compound; space group; case; method; remark; result; experiment
PbLaAgSe3; P2_1/m, #11; -; DFT-PBEsol; -; "median energy of the optical transitions 3.535 eV; hole mass (harmonic mean over directions) 0.942 m_e"; -
Cd2Hg5S7; R3m, #160; -; DFT (r2SCAN); -; volume 26.0 Å³ per atom; -
Co4PtRh3; R3m, #160; under an applied pressure of 2.5 GPa; DFT (r2SCAN); -; change in volume -1.154 %; -
CaAl2S4; I422, #97; [100] axis strained uniaxially by -1.6%; DFT-PBEsol; -; "lowest optical phonon at the zone centre (negative if imaginary) 76.08 cm⁻¹; mean electronic relative permittivity 5.311; long-wavelength refractive index (mean over directions) 2.305"; -
BaSr2Hg4; Immm, #71; (001) plane strained biaxially by -3%; DFT (r2SCAN); -; "lattice constant a 4.183 Å; lattice constant b 4.880 Å; lattice constant c 21.99 Å; density 8.250 g/cm³; mean distance to the nearest neighbour 3.177 Å; shortest distance from Ba to its first shell of neighbours 3.547 Å"; -
Sn3Te4; R-3m; +0.75% biaxial strain in the (0001) plane; TM; -; density of states within about 0.2 eV of the Fermi level 0.215 states/eV per atom; -
InB2; P6/mmm, #191; -; PBEsol+SOC; -; calculated band gap 0.00 eV; -
AlIn; Fdd2; -; PET-OMAD-S (machine-learned potential); -; energy relative to the Pmma order -10.90 meV/atom; -
ZrSnPtS6; P3m1; +1% biaxial strain in the (0001) plane, other dimensions held; r2SCAN+D3(BJ); -; calculated band gap 0.89 eV; -
NaLu2NbO6; R3, #146; R3 atomic arrangement with 25% mixed pairs; hybrid DFT (HSE06); -; "lattice constant a 5.627 Å; lattice constant c 14.20 Å; density 7.187 g/cm³; mean distance to the nearest neighbour 2.063 Å"; -
elpasolite Cs2NaScCl6; -; (001) plane strained biaxially by +2%; DFT (r2SCAN); doubtful: the result may have an error that comes from the set-up or the analysis; mean electron mass 3.54 electron masses; -
alpha-BaCu2Se2; -; (001) plane strained biaxially by +1.2%; hybrid DFT (HSE06); -; calculated smallest direct gap 1.721 eV; unstrained BaCu2Se2 (Pnma): band gap 1.63 eV (diffuse reflectance)
SrRuCuZn; R3m; -; DFT-PBEsol; -; lowest optical phonon at the zone centre (negative if imaginary) 61.51 cm⁻¹; -
Sc2Rh4Zn2B; I4/mmm, #139; -; MACE-MPA-0 (machine-learned potential); -; "shear modulus (Hill average) 32.60 GPa; Young's modulus (Hill average) 91.23 GPa; elastic constant C11 268.0 GPa; elastic constant C12 70.14 GPa; elastic constant C13 121.0 GPa; elastic constant C33 199.9 GPa"; -
Na2Hg2CaBi2; R-3m, #166; -; DFT-PBEsol; -; energy of formation -0.37 eV per atom; -
RaSnF6; R-3, #148; -; r2SCANh; -; calculated band gap 7.38 eV; -
GeSe2; P4_12_12, #92; +1.5% [100]/[001] shear strain; DFT (r2SCAN); -; "onset of strong absorption (10 per μm) 2.130 eV; reflectance at 589 nm 34.14 %; refractive index at 589 nm 3.769; extinction coefficient at 589 nm 0.384; refractive index at 193 nm 2.007; extinction coefficient at 193 nm 1.792"; unstrained GeSe2 (phase not stated): refractive index 2.65 (at 589 nm, least principal value)
TaCo; Pm-3m, #221; (001) plane strained biaxially by -3%; EAM (force field); not the ground state; "energy relative to the unstrained cell -5.443 meV/atom; mean in-plane stress, positive in tension 1.687 GPa"; -
WMnFeGa; P-43m, #215; -; TPSS; doubtful: it includes the strain energy of another functional's geometry; energy relative to the F-43m order 34.27 meV/atom; -
K3NaNb4O12; Im-3m, #229; -; DFT (r2SCAN); -; energy of formation -2.80 eV per atom; -
PtNO2F6; Cmmm; at 8 GPa; HSE06+D3(BJ); -; net moment 0.10 μB per atom; -
Hg2Mg4S2Te3Se; Cm; -; DFT (LDA); -; calculated band gap 0.35 eV; -
V5WRu4; P4/mmm; -; rev-vdW-DF2; -; density of states within about 0.2 eV of the Fermi level 1.268 states/eV per atom; -
CsCaSbCl6; P312; -; hybrid DFT (HSE06); -; volume 37.3 Å³ per atom; -
Mg2SnCdSe4; C2/m, #12; -; DFT (r2SCAN); -; mean distance from the Cd site to its 6 nearest neighbours 2.879 Å; -
Heusler NbCo2Al; Fm-3m, #225; under an applied pressure of 8 GPa; DFT (LDA); -; net moment 0.40 μB per atom; NbCo2Al (Fm-3m) at ambient pressure: saturation moment per atom 0.3375 μB
C4I4S3; P-1, #2; -; rVV10; without LO-TO splitting; top optical phonon 1346 cm⁻¹; -
BaTiSe3; I4/mcm, #140; -; PET-MAD-S 1.6 (machine-learned potential); -; "elastic constant C44 23.93 GPa; Poisson's ratio (Hill average) 0.303; longitudinal speed of sound in a polycrystal 4.321 km/s; transverse speed of sound in a polycrystal 2.295 km/s; elastic Debye temperature 258.3 K"; -
C5H10N2NiO8; P-1; at 4 GPa; DD-RSH-CAM; -; largest spin moment on one atom 1.826 μB; -
WRh; Pmma, #51; -; hybrid DFT (HSE06); -; bulk modulus 331 GPa; -
Sc2Ge2O7; C2/m, #12; under an applied pressure of 9 GPa; GLLB-SC; -; hole mass (harmonic mean over directions) 2.218 m_e; -
Ta2CrMn3; R-3m, #166; 120° spin structure; WC; doubtful; density of states within about 0.2 eV of the Fermi level 1.726 states/eV per atom; -